InGaS3 (R3c), (11-20) surface, 6.4 Å film / r²SCAN / E_vac − E_CBM 4.90 eV
tetragonal CoCuAl (I4mm, #107), (100) facet, slab thickness = 7.2 Å / r²SCAN / E_vac − E_F 4.29 eV
orthorhombic ordered AlP0.4As0.6 (Imm2, #44) / PET-OMat-S (machine-learned potential) / Voigt–Reuss–Hill shear modulus 42.01 GPa / E_Hill 105.6 GPa
Cd5SeTe4 (R3m), (010) surface, 9.1 Å film / r²SCAN / E_vac − E_VBM 5.59 eV
orthorhombic Hf3AlN (Cmcm, #63) / PET-MAD-S 1.6 (machine-learned potential) / volume per atom 16.6 Å^3/atom
Ti2Te2P (R-3m) / PBE+D3(BJ) / volume per atom 20.7 Å^3/atom
auricupride (Cu3Au) / vdW-DF-cx / density of states N(E) averaged over approximately E_F ± 0.4 eV 0.294 states/eV per atom
rhombohedral Bi2SSeTe (R3m, #160) / GLLB-SC / calculated energy band gap 0.49 eV
Hf2SnS6, neutral Hf vacancy in a sheet, 27-atom cell, from the pure elements / r²SCAN (remark: doubtful: it includes the strain energy of another functional's geometry) / ΔE_f 7.93 eV
triclinic SiO2 (P1, #1), phosphorus substitutional on oxygen (site 1 of 8), on 1 of 16 sublattice sites / LDA / total magnetization of the cell 1 Bohr magnetons / maximum site-projected spin moment 0.900 Bohr magnetons
tetragonal MgHf2N3I (P4/mmm, #123), (110) facet, slab thickness = 6.7 Å / LDA / E_vac − E_VBM 4.86 eV
tetragonal Zn2SO (P4/mmm, #123) / MACE-MPA-0 (machine-learned potential) (remark: without LO-TO splitting) / top zone-centre optical mode 341 1/cm
Li2ReCl6, neutral vacant lithium site in a sheet, relative to the pure elements, supercell of 36 atoms / PBE / ΔE_f 3.32 eV
TaNbN (Cm), neutral Ta interstitial, 27-atom cell, from the pure elements / PET-MAD-S 1.6 (machine-learned potential) / ΔE_f 8.48 eV
laitakarite (Bi4Se3), antimony substitutional on bismuth (next to 6 Se), on 1 of 16 sublattice sites / PBE+D3(BJ) / energy of substitution 0.35 eV
tetragonal ordered W0.5Mo0.5B (I-4m2, #119) / PBEsol / lowest optical-branch frequency at the BZ center (negative for an imaginary mode) 139.9 1/cm
orthorhombic CdInAlO4 (Imma, #74) / PBE / electron effective mass m* 0.21 m0
rock-salt InAs (Fm-3m, #225) / PBEsol / volume per atom 22.5 Å^3/atom; vs expt.: InAs (F-43m): volume 27.79 Å³/atom (diffraction)
monoclinic Sb4As3Br3 (C2/m, #12) / PBE+D3(BJ) / enthalpy of formation -0.22 eV per atom
orthorhombic Mn2CoIrSi2 (Pmc2_1, #26) / PET-OMat-S (machine-learned potential) / Voigt–Reuss–Hill shear modulus 73.14 GPa / E_Hill 189.4 GPa / maximum zone-centre phonon frequency ω_max of the modelled cell 422.1 1/cm / ΔH_mix relative to MnCoSi (Pnma) and MnIrSi (Pnma) 11.23 meV per atom / polycrystalline Poisson's ratio ν (Hill average) 0.295 / aggregate compressional wave velocity V_P 5.314 km/s
ReSTe (I-4m2), neutral S vacancy, 24-atom cell / PBE (remark: doubtful) / total magnetization of the cell 0.258 Bohr magnetons / maximum site-projected spin moment 0.247 Bohr magnetons
trigonal Ga5AlAs6 (P3m1, #156), neutral interstitial aluminum, relative to the pure elements, supercell of 36 atoms / PBEsol (remark: doubtful) / ΔE_f 1.69 eV
chalcopyrite CuAlTe2, cadmium substitutional on aluminum, on 1 of 8 sublattice sites / PBE / cell length a 6.098 Å / lattice parameter c 12.25 Å / ⟨d⟩ from the doped site to its 4 NNs 2.817 Å / change in average atomic volume 1.156 %
orthorhombic NaSc3HgSb2As2 (Cmm2, #35) / PET-OMat-S (machine-learned potential) / Voigt–Reuss–Hill shear modulus 10.64 GPa / E_Hill 29.33 GPa / maximum zone-centre phonon frequency ω_max of the modelled cell 273.6 1/cm / ΔH_mix relative to NaSc3HgSb4 (P-43m) and NaSc3HgAs4 (P-43m) -2.373 meV per atom